compound & symmetry & system & functional & remark & result & expt. \\
\hline
Cd₃Zn₅S₅Se₃ & Cm & +0.8% [010] uniaxial strain & Stillinger-Weber (force field) & - & ΔE vs. the undeformed cell 0.422 meV atom⁻¹; σ (uniaxial, tension positive) 0.733 GPa & - \\
Cd₂Zn₂Se₃Te & Pmm2 & - & GLLB-SC & - & me* 0.09 m₀ & - \\
R8 tin & - & - & r2SCAN+SOC & - & DOS within ~0.2 eV of EF 0.155 states/eV per atom & - \\
D022-TiGa₃ & - & - & DFT (PBEsol) & - & formation energy from the elements -0.4 eV/atom & - \\
lithium hexafluoroaurate & R-3 & -1.6% (0001) biaxial strain & DFT-LDA & - & ΔE vs. the undeformed cell 1.404 meV atom⁻¹; average in-plane stress (tensile positive) -1.347 GPa & - \\
W₃MoS₂Se₆ & Pm & +3% [010] uniaxial strain & HSE06@PBE & - & calculated E_gap 1.3 eV & - \\
rock-salt lanthanum arsenide & - & -3.6% (001) biaxial strain & CHGNet 0.3.0 (machine-learned potential) & - & cell volume per atom 28 Å³ per atom & unstrained LaAs (Fm-3m): volume 29.09 Å³/atom (diffraction) \\
Mn₂Co₄GaSi & R-3m & - & r2SCAN meta-GGA & - & net spin moment 1.1 Bohr magnetons per atom & - \\
Si2GeSn & Pm & +4.5% biaxial strain in the (010) plane, other dimensions held & GFN1-xTB (tight binding) & - & ΔE vs. the undeformed cell 31.37 meV atom⁻¹; average in-plane stress (tensile positive) 3.830 GPa & - \\
Lu3ZrS4 & Pm-3m & - & r2SCAN meta-GGA & doubtful & DOS within ~0.2 eV of EF 0.553 states/eV per atom & - \\
K₂NCl & P-6m2 & - & PET-MAD-S 1.6 (machine-learned potential) & - & lowest optical-branch frequency at the BZ center (negative for an imaginary mode) 48.20 cm⁻¹ & - \\
AuZnGa & F-43m & - & MACE-MPA-0 (machine-learned potential) & - & lowest optical-branch frequency at the BZ center (negative for an imaginary mode) 129.8 cm⁻¹ & - \\
Li₆NBr₃ & I4/m & - & PBEsol+D3(BJ) & - & calculated E_gap 2.4 eV & - \\
Li4AuCuSb2 & R3m & - & PET-OMat-S (machine-learned potential) & - & lowest optical-branch frequency at the BZ center (negative for an imaginary mode) 38.13 cm⁻¹ & - \\
AlBN₂ & R3m & - & GW (G0W0@PBEsol) & - & calculated minimum direct band gap 5.484 eV & - \\
SnGe & I-4m2 & - & DFT-LDA & - & cell volume per atom 23 Å³ per atom & - \\
α-quartz silica & P3₁21 & -2% (0001) biaxial strain & BKS (force field) & - & lowest optical-branch frequency at the BZ center (negative for an imaginary mode) 179.4 cm⁻¹ & - \\
GeSb₂Se₂Te₂ & - & sheet, both in-plane lattice constants changed by -0.75% & HSE06@PBE & doubtful & IP 5.9 eV & - \\
Sr2ZrO4 & Pbam & +1% biaxial strain in the (010) plane & MACE-MPA-0+D3(BJ) (machine-learned potential) & - & ΔE vs. the undeformed cell 1.758 meV atom⁻¹; average in-plane stress (tensile positive) 1.841 GPa & - \\
Na2TaNbO6 & P4/mmm & - & DFT (PBEsol) & - & cell volume per atom 12 Å³ per atom & - \\
InScGaAlSe₆ & R3 & - & DFT (PBEsol) & doubtful & hole eff. mass (directional harmonic avg.) 0.684 m₀ & - \\
ordered Ge₀.₈₇₅Si₀.₁₂₅ & C2/m & -0.5% (001) biaxial strain & HSE06@PBE & - & calculated E_gap 0.7 eV & - \\
Hf₂ZrNbO₈ & Pmm2 & +1.2% [001] uniaxial strain & DFT (PBEsol) & - & ΔE vs. the undeformed cell 1.230 meV atom⁻¹; σ (uniaxial, tension positive) 3.445 GPa & - \\
CrNbCN & R3m & - & PET-OMat-S (machine-learned potential) & without LO-TO splitting & highest optical phonon frequency at Γ 643 cm⁻¹ & - \\